| Formula | Symmetry | System | Theory | Remark | Result | experiment |
|---|---|---|---|---|---|---|
| NiAlSn | F-43m | on the lattice of NiAlGe | DFT-r2SCAN | - | average nearest-neighbor distance ⟨d$_{NN}$⟩ 2.419 Å; mean Sn-site bond distance (CN = 4) 2.419 Å | - |
| Au1 Ni1 Sn4 | P4/mmm | in the NiAuIn$_4$ lattice | DFT-r2SCAN | - | average nearest-neighbor distance ⟨d$_{NN}$⟩ 2.714 Å; mean Sn-site bond distance (CN = 9) 2.960 Å | - |
| CaZrO3 | Cmcm | on the lattice of SrZrO3 | DFT-r2SCAN | - | average nearest-neighbor distance ⟨d$_{NN}$⟩ 2.194 Å; average first-shell bond length around the Ca site 2.715 Å | - |
| Ge2 Pb3 Ru1 Y3 | P$\bar{6}$2m | in the Y$_3$RuGa$_3$Ge$_2$ lattice | DFT-r2SCAN | - | average nearest-neighbor distance ⟨d$_{NN}$⟩ 2.747 Å; mean Pb-site bond distance (CN = 6) 2.804 Å | - |
| Hg2Cd3Se5 | R3m | on the lattice of Hg2Zn3Se5 | DFT-r2SCAN | - | average nearest-neighbor distance ⟨d$_{NN}$⟩ 2.539 Å; mean Cd-site bond distance (CN = 4) 2.538 Å | - |
| Ga6 O12 S1 Sr4 | I$\bar{4}$3m | in the Sr$_4$Al$_6$O$_{12}$S lattice | DFT-r2SCAN | - | average nearest-neighbor distance ⟨d$_{NN}$⟩ 1.952 Å; mean Ga-site bond distance (CN = 4) 1.813 Å | - |
| Cu2 Mo1 Pt3 | P4/mmm | biaxially strained by +1% in the (001) plane, cell otherwise fixed | DFT-r2SCAN | - | average nearest-neighbor distance ⟨d$_{NN}$⟩ 2.678 Å; minimum first-shell coordination distance d$_{min}$ of Cu 2.635 Å; first-shell Cu bond distance (max.) 2.796 Å | - |
| shandite Co$_3$Sn$_2$S$_2$ | - | biaxially strained by -1.5% in the (10$\bar{1}$0) plane, cell otherwise fixed | DFT-PBEsol | - | average nearest-neighbor distance ⟨d$_{NN}$⟩ 2.264 Å; minimum first-shell coordination distance d$_{min}$ of Sn 2.605 Å; first-shell Sn bond distance (max.) 2.770 Å | - |
| Kr | P6$_3$/mmc | - | HSE06+D3 | doubtful: two programs disagree under rVV10 | average nearest-neighbor distance ⟨d$_{NN}$⟩ 4.333 Å; a 4.334 Å; unit-cell parameter c 7.075 Å; mean Kr-site bond distance (CN = 12) 4.334 Å | Kr (P63/mmc): a = 4 Å (film, 26 K) |
| ordered CuGa$_{0.5}$Al$_{0.5}$Se$_2$ | Aem2 | biaxially strained by +3.6% in the (001) plane, cell otherwise fixed | DFT-r2SCAN | - | average nearest-neighbor distance ⟨d$_{NN}$⟩ 2.430 Å; minimum first-shell coordination distance d$_{min}$ of Ga 2.442 Å; first-shell Ga bond distance (max.) 2.557 Å | - |
| Ag6 Al1 Mg5 | Immm | in the Mg$_5$Ag$_6$In lattice | DFT-r2SCAN | - | average nearest-neighbor distance ⟨d$_{NN}$⟩ 2.820 Å; mean Al-site bond distance (CN = 14) 3.033 Å | - |
| La2Ir3CuZn4 | P-4m2 | on the lattice of La2Ir3CuAl4 | DFT-r2SCAN | - | average nearest-neighbor distance ⟨d$_{NN}$⟩ 2.652 Å; average first-shell bond length around the Zn site 2.524 Å | - |